Computed values

scandium(III) selenide in Pnma | r2SCAN+rVV10 | density 5.147 g cm⁻³ | mean nearest-neighbor separation 2.748 Å | lattice parameter a 10.56 Å | cell parameter along the b axis 3.776 Å | c-axis lattice parameter 10.57 Å | avg. 1NN shell distance (Sc site) 2.773 Å; vs measured: Sc2Se3 (Sc2S3 type, orthorhombic, Fddd): density = 4.55 g/cm³ (298 K)
MgAg2SiTeSe3 in Cm | rSCAN (remark: doubtful: it includes the strain energy of another functional's geometry) | E_form -0.52 eV/atom
SrPbHf₂O₆ in Imm2, under biaxial strain of -1.5% in the (100) plane | HSE06 | calculated min. direct gap 4.808 eV | median optical excitation energy 9.051 eV | ΔE vs. the undeformed cell 7.306 meV per atom | ⟨σ_∥⟩ (tension positive) -5.596 GPa
Rb₂PbHfSe₄ in P1̄, P1̄ configuration | PET-MAD-S 1.6 (machine-learned potential) | bulk modulus B_0 37 GPa
Cs2NiBi2 in Cmcm | r2SCANh | calculated bandgap energy 0.93 eV
BaTl₂Se₂O₈ in R3̄m | vdW-DF-cx | hole eff. mass (directional harmonic avg.) 2.748 m0
tin(II) sulfide in P6₃mc | PBEsol | structural energy difference relative to the Imm2 form 133.1 meV per atom
RbMnSe2 in I-4m2 | LDA | magnetization M 0.99 Bohr magnetons per atom
Au₂In₂C₃ in R3m | WC (remark: doubtful: the average over energy may be far from the value at the Fermi level itself, and can even change the other way) | N(E) within ~0.2 eV of E_F 0.376 states/eV per atom
Mg₄Co₂NiZn in R3̄m | r2SCAN | magnetization M 0.35 Bohr magnetons per atom
Zr3CP in Cmcm | PBEsol | bulk modulus B_0 171 GPa
Li₄AuCu₃ in Pmm2 | r2SCAN | E_form -0.09 eV/atom
BiVSe₄ in C2/m | r2SCAN+D3(BJ) | E_form -0.46 eV/atom
Cs₃KAg₂P₂ in Pm | HSE06 | average electron effective mass 0.40 m0
Hg4STe3 in P-43m | PBEsol | bulk modulus B_0 45 GPa
Ta₈Ru₃Zn in P4/mmm | r2SCAN | E_form -0.22 eV/atom
Li₂Ti₃VO₈ in P4₃32 | r2SCAN (remark: not the ground state) | atomic volume 10.4 Å3/atom
Nb₂Pd₇ in C2/m | PET-OMat-S (machine-learned potential) (remark: without LO-TO splitting) | ω_max(Γ) 347 cm-1
Ca₂BiInS₅ in Cmc2₁, at a pressure of 6 GPa | N12 | average electron effective mass 0.31 m0
SbInPAs in R3m | rev-vdW-DF2 (remark: doubtful: the cells may differ in a second way, such as a distortion that only some of them made, so their differences needn't come from the stated change) | N(E) within ~0.2 eV of E_F 0.188 states/eV per atom | Fermi velocity averaged over the Fermi surface 4.329 10⁵ m/s
C₄H₉NO₄Se in Pc, +1.6% biaxial strain in (001), no Poisson relaxation | r2SCAN+D3(BJ) | calculated bandgap energy 4.19 eV
NiSi2P3 in Cm, Imm2 order | HSE06 | N(E) within ~0.4 eV of E_F 0.153 states/eV per atom
SiSSe in P2₁/c, +1% axial strain in the [001] direction | r2SCAN+D3(BJ) | median optical excitation energy 6.853 eV | ΔE vs. the undeformed cell 0.396 meV per atom | uniaxial normal stress (compression negative) 0.546 GPa
MnAl in P4/mmm, +1.5% uniaxial strain along [110] | WC | N(E) within ~0.2 eV of E_F 0.544 states/eV per atom | Fermi velocity averaged over the Fermi surface 4.595 10⁵ m/s | spin polarisation near the Fermi level -40.57 % | maximum local spin moment 2.185 μB; vs measured: unstrained MnAl (τ, P4/mmm): ordered moment = 1.94 μB (for Mn)
Au2InPd7Sn2 in Cm | HSE06 | calculated bandgap energy 0.00 eV
VAu₂ in Immm | PET-OMat-S (machine-learned potential) (remark: not the ground state; doubtful: it relaxed to a cell whose proportions differ from the given one's by over 8%) | atomic volume 16.8 Å3/atom; vs measured: VAu2 (Cmcm): volume = 15.93 Å³/atom (diffraction)
Al₃AsSeS₂ in Cm | rev-vdW-DF2 | N(E) within ~0.2 eV of E_F 0.400 states/eV per atom
tetragonal SrCuO₂, under biaxial strain of -2.4% in the (100) plane | r2SCAN | N(E) within ~0.2 eV of E_F 0.174 states/eV per atom | Fermi velocity averaged over the Fermi surface 6.876 10⁵ m/s | ΔE vs. the undeformed cell 11.11 meV per atom | ⟨σ_∥⟩ (tension positive) -5.913 GPa
Ba₄GeBr₁₀ in I4/m | PBE0 | calculated bandgap energy 4.75 eV
KLiTlAs in R3m | LDA | calculated min. direct gap 0.914 eV
Ta₄NbMo₅ in P4/mmm, applied [100]–[001] shear of +2.25% | PBEsol | N(E) within ~0.2 eV of E_F 0.635 states/eV per atom | ΔE vs. the undeformed cell 1.585 meV per atom | stress in shear 1.504 GPa
tetragonal calcium titanium oxide | GW (G0W0 from r2SCAN) | calculated min. direct gap 3.986 eV; vs measured: CaTiO3 (orthorhombic perovskite, Pnma): smallest direct gap = 3.5 eV (Gamma-Gamma, approximate)